First-principles data

GGA-PBEsol run on ZnPd2Fe [I4/mmm], parallel spins finished: volume = 14 Å³ per atom
SevenNet-l3i5 (machine-learned potential) run on Ta2O5 [C2/m] finished: volume = 19 Å³ per atom; vs experiment: Ta2O5 (Pmmm): volume = 12.73 Å³/atom (diffraction)
rigid-ion Morse (force field) run on ordered Ge0.5Si0.5O2 [Pmmm] finished: volume = 9 Å³ per atom
HSE06+D3(BJ) run on 2H-NbS2, initial structure trigonal prismatic 2H finished: volume = 18 Å³ per atom
r²SCAN run on CsHgAlP2 [C2/m] finished: volume = 30 Å³ per atom
GGA-PBEsol run on Co2Ni3 [Cmmm] finished: volume = 11 Å³ per atom
GGA-PBEsol run on Hf2TiPd4P4 [Pm], -0.75% uniaxial strain along [001] finished: volume = 16 Å³ per atom
PET-MAD-S 1.6+D3(BJ) (machine-learned potential) run on MoW2Se6 [P-6m2], (0001) biaxial strain, ε = -1.5% finished: volume = 21 Å³ per atom
GGA-PBEsol run on PbPtDy [F-43m] (remark: not the ground state) finished: volume = 25 Å³ per atom
LDA run on Bi2Ti3TaP2 [P3m1] finished: volume = 18 Å³ per atom
LDA run on HfV [Pm-3m], spins parallel (remark: doubtful) finished: volume = 16 Å³ per atom
HSE06 run on Ag6La2Ca [P6/mmm] finished: volume = 25 Å³ per atom
rSCAN run on RuTaHf2 [P4/mmm] finished: volume = 18 Å³ per atom
r²SCAN run on Co2TaY2 [Immm] finished: volume = 19 Å³ per atom
LDA run on CuYSi [P63/mmc] finished: volume = 18 Å³ per atom; vs experiment: volume = 18.49 Å³/atom (diffraction)
CHGNet 0.3.0 (machine-learned potential) run on AlLu3O6 [R3], under 9 GPa finished: volume = 11 Å³ per atom
r2SCAN+D4 run on C17H15NO4 [P1] finished: volume = 9 Å³ per atom; vs experiment: volume = 10.02 Å³/atom (293 K, diffraction)
MACE-MPA-0 (machine-learned potential) run on 87R-SiC, [1-100] axis strained uniaxially by +1.5% finished: volume = 11 Å³ per atom; vs experiment: unstrained SiC (R3m): volume = 10.36 Å³/atom (diffraction)
r²SCAN run on KAsHf2O6 [Amm2], under 6 GPa finished: volume = 13 Å³ per atom
GGA-PBEsol run on GaPt6Ta [Cmmm] finished: volume = 15 Å³ per atom
MS2 run on NbSrNO2 [P4/mmm] finished: volume = 14 Å³ per atom
r²SCAN run on perovskite-type Mn4C, [001] axis strained uniaxially by +2.4% (remark: doubtful) finished: volume = 12 Å³ per atom
GGA-PBEsol run on Ba2PbBi2 [Cmc21] finished: volume = 39 Å³ per atom
r²SCAN run on Sn3AlSc12 [P4/mmm] finished: volume = 23 Å³ per atom